Ru2Ga3 (space group I4/mmm), +1.5% uniaxial strain along [100] / PBEsol / mean atomic volume: 13.7 Å3/atom
LiHgBiF6 (space group #143) / PBEsol / mean atomic volume: 12.2 Å3/atom
In3Al2NP4 (space group Imm2) / PBEsol / mean atomic volume: 20.8 Å3/atom
Sn3Ge7 (space group R3m) / PET-OMAD-S (machine-learned potential) / mean atomic volume: 26.2 Å3/atom
SrPbO3 (space group #12) / MACE-MPA-0+D3(BJ) (machine-learned potential) / mean atomic volume: 16.6 Å3/atom; vs expt.: SrPbO3 (Pnma): volume 14.54 Å³/atom (diffraction)
NaNbF6 (space group Fm-3m) / N12 / mean atomic volume: 18.2 Å3/atom
ordered Ga2Se2.5S0.5 (space group #8) / vdW-DF3-opt1 / mean atomic volume: 22.6 Å3/atom
Ta3Nb3As3Sb2P (space group #5), at 6 GPa / PET-MAD-S 1.6 (machine-learned potential) / mean atomic volume: 17.8 Å3/atom